With AM05, we obtain for TiAu<sub>2</sub> intermetallic (space group I4/mmm, no. 139) (-1.5% biaxial strain in the (110) plane) (remark: doubtful: the smearing may have much effect on the result) a net magnetization of 0.02 μB per atom.

Calculations on HfMnGaC (hafnium manganese gallium carbide) (space group P-6m2, no. 187) (spins ferromagnetic) with r²SCAN yield a net magnetization of 0.57 μB per atom.

Calculations on CsTlRuBr6 (space group F-43m) with r²SCAN yield a net magnetization of 0.22 μB per atom.

With HSE12s, we obtain for Mn<sub>3</sub>Co<sub>3</sub>Ni<sub>2</sub> intermetallic (space group Immm, no. 71) (+3% biaxial strain in the (100) plane, other dimensions held) a net magnetization of 2.31 μB per atom.

With OFR2, we obtain for ZrMn<sub>2</sub>Pd<sub>9</sub> intermetallic (space group P4/mmm, no. 123) (-1.2% uniaxial strain along [100]) a net magnetization of 0.72 μB per atom.

With SCAN+rVV10, we obtain for L10 NiFe (space group P4/mmm) (+3.38% shear strain between [001] and [100]) a net magnetization of 1.74 μB per atom. When unstrained Fe0.5Ni0.5 (alloy, Fm-3m) is measured, the saturation moment per atom is 1.69 μB (experimental value quoted from Swartzendruber et al.).

Calculations on TaMnIr<sub>2</sub> intermetallic (space group Pmmm, no. 47) (+1.5% biaxial strain in the (001) plane) with r²SCAN (remark: not the ground state) yield a net magnetization of 0.11 μB per atom.

With PBEsol+SOC, we obtain for HfFe<sub>4</sub>Pt intermetallic (space group F-43m, no. 216) (spins parallel) a net magnetization of 1.28 μB per atom.

With r²SCAN, we obtain for MnV<sub>5</sub>B<sub>8</sub> (manganese vanadium boride) (space group C2, no. 5) (-1% biaxial strain in the (100) plane) (remark: doubtful) a net magnetization of 0.17 μB per atom.

Calculations on MnPtCu<sub>2</sub> intermetallic (space group P4/mmm, no. 123) (at 10 GPa) with LDA yield a net magnetization of 1.08 μB per atom.

Calculations on Cs<sub>2</sub>CrClBr<sub>5</sub> (space group I4mm, no. 107) with PBEsol+SOC yield a net magnetization of 0.24 μB per atom.

Calculations on RbFeO<sub>6</sub>I (space group P312, no. 149) (at 5 GPa) with AM05+U yield a net magnetization of 0.44 μB per atom.

With GGA-PBEsol, we obtain for LaMn<sub>2</sub>GeSi (space group I4mm, no. 107) (+1% biaxial strain in the (001) plane) a net magnetization of 0.71 μB per atom.

Calculations on D023 MnPd<sub>3</sub> with r²SCAN (remark: not the ground state) yield a net magnetization of 1.26 μB per atom.

With r²SCAN, we obtain for Ru<sub>2</sub>Pt<sub>2</sub>PdMn<sub>2</sub>Ni (space group C2/m, no. 12) (remark: doubtful) a net magnetization of 0.83 μB per atom.

With vdW-DF-cx, we obtain for Hf<sub>2</sub>ZrCo<sub>3</sub> intermetallic (space group P4/mmm, no. 123) (remark: doubtful) a net magnetization of 0.19 μB per atom.

Calculations on RbCrSe<sub>2</sub>O<sub>8</sub> (space group P-3, no. 147) (spins parallel) with PBEsol+U yield a net magnetization of 0.25 μB per atom.

With HSE06, we obtain for Fe<sub>3</sub>CoMn<sub>2</sub> intermetallic (space group C2/m, no. 12) (+0.8% biaxial strain in the (001) plane) a net magnetization of 2.90 μB per atom.

With LDA, we obtain for RuCuAl intermetallic (space group Imma, no. 74) a net magnetization of 0.00 μB per atom.

Calculations on U<sub>2</sub>Rh<sub>2</sub>Ga intermetallic (space group P4/mbm, no. 127) with HSE06 yield a net magnetization of 0.82 μB per atom.

Calculations on Pt2Co5Ni3 (space group P3m1) (at 5 GPa) with GGA-PBEsol yield a net magnetization of 1.12 μB per atom.

With TM, we obtain for Zr2Cr2CN3 (space group Imm2) (spins ferromagnetic) a net magnetization of 0.16 μB per atom.

With LDA (VWN), we obtain for FeRhPdMn intermetallic (space group I-4m2, no. 119) (at 3 GPa) a net magnetization of 0.01 μB per atom.

Calculations on GaFe intermetallic (space group P4/mmm, no. 123) (on the lattice of PtFe) with r²SCAN yield a net magnetization of 0.00 μB per atom.

With r²SCAN, we obtain for Cu5Co7 (space group P3m1) (on the lattice of Rh5Co7) a net magnetization of 1.11 μB per atom.

With r²SCAN, we obtain for Mn<sub>3</sub>Pd<sub>5</sub> intermetallic (space group P4/mmm, no. 123) (spins alternating (110) planes) a net magnetization of 0.00 μB per atom.

With HSE06, we obtain for WCo<sub>4</sub>Au<sub>4</sub> intermetallic (space group Cm, no. 8) (on the lattice of WCo4Rh4) a net magnetization of 0.81 μB per atom.

With OFR2, we obtain for Ba2Fe2OSe2F2 (space group I4/mmm) a net magnetization of 0.89 μB per atom.

With GGA-PBEsol, we obtain for Mo<sub>3</sub>Mn<sub>2</sub> intermetallic (space group P4/mmm, no. 123) a net magnetization of 0.31 μB per atom.

Calculations on uranium nitride chloride (space group P4/nmm, no. 129) (+2% uniaxial strain along [001]) with r²SCAN yield a net magnetization of 0.67 μB per atom.

Calculations on LaMnSbO<sub>6</sub> (space group P312, no. 149) (+2% biaxial strain in the (0001) plane) with rVV10+U yield a net magnetization of 0.33 μB per atom.

With GGA-PBEsol, we obtain for Ba2CaRuSe6 (space group I4/m) (-2.4% biaxial strain in the (001) plane) a net magnetization of 0.00 μB per atom.